Au2Bi3 in P63/mmc, neutral vacancy on the Bi sublattice (6-fold site), supercell size: 30 atoms by WC -> electronic density of states near the Fermi level (within about 0.4 eV) 0.437 states/eV per atom
CaCu2GeS4 in I-42m by SG4 -> harmonic average of the effective mass of holes over crystal directions 0.852 mₑ
(110) AgAl surface in P4/mmm, thickness t = 10.1 Å by SOGGA (remark: doubtful: it includes the strain energy of another functional's geometry) -> surface energy γ 1.26 J m-2
trigonal Se in P3121 by r2SCAN meta-GGA -> calculated maximum gap around the Fermi energy 1.074 eV, calculated E_LUMO − E_HOMO 1.074 eV; vs expt.: band gap 1.8 eV (hexagonal selenium, quoted experimental value)
La3NiIn5 in P31m, Sn substitutional on In (9-fold site), 1/15 substitution by GGA-PBEsol -> substitutional energy -0.54 eV
ordered Hf0.5Zr0.5STe, two-dimensional crystal by LAK -> VBM depth below vacuum 5.10 eV
YSc6InN8 in C2/m, C substituting for N (next to 4 Sc and 2 Y), 1 in 16 by OFR2 (remark: doubtful: it includes the strain energy of another functional's geometry) -> substitutional energy 4.06 eV
PtTa2S6 in C2/m, two-dimensional crystal, thickness of 2 layers by HSE06+D3(BJ) -> electronic density of states near the Fermi level (within about 0.2 eV) 0.067 states/eV per atom